| Crystal | Symmetry | System | Theory | V/N [Å^3/atom] | lab value |
|---|---|---|---|---|---|
| γ-copper(I) bromide | - | +1% biaxial strain parallel to (001) | r2SCAN | 23.0 | unstrained CuBr (F-43m): volume 23.03 Å³/atom (diffraction) |
| Sn3Si4C3Ge4 | R3m | at 6 GPa | rVV10 | 17.7 | - |
| ordered In$_{0.25}$Ga$_{0.75}$Sb | Amm2 | - | PBE+D3 | 31.3 | - |
| ordered AlP$_{0.375}$As$_{0.625}$ | Cm | ordering with Cm symmetry, 50% of pairs unlike | PET-MAD-S 1.6 (machine-learned potential) | 22.0 | - |